Simulation summary

Heusler FeCo2Ge (space group Fm-3m); PBE; mean atomic volume 11.8 A^3/atom
rock-salt NaCl (space group Fm-3m); LDA; mean atomic volume 20.6 A^3/atom [lab value: volume = 22.43 Å³/atom (298 K, diffraction)]
In3Al4P3As4 (space group R3m), at 4.5 GPa; PBEsol; mean atomic volume 22.6 A^3/atom
BAlNSb (space group Pmm2), at 3 GPa; LDA; mean atomic volume 13.7 A^3/atom
AgPdSn (space group I4/mmm); r²SCAN; mean atomic volume 18.7 A^3/atom
TiPdSi2 (space group P2_1/m); PBEsol; mean atomic volume 14.7 A^3/atom
Sr2TiNbS6 (space group P4/mmm); SevenNet-0 (machine-learned potential); mean atomic volume 21.9 A^3/atom
SiC (space group P3m1), at 1 GPa; LDA; mean atomic volume 10.3 A^3/atom [lab value: SiC (R3m) at ambient pressure: volume = 10.35 Å³/atom (diffraction)]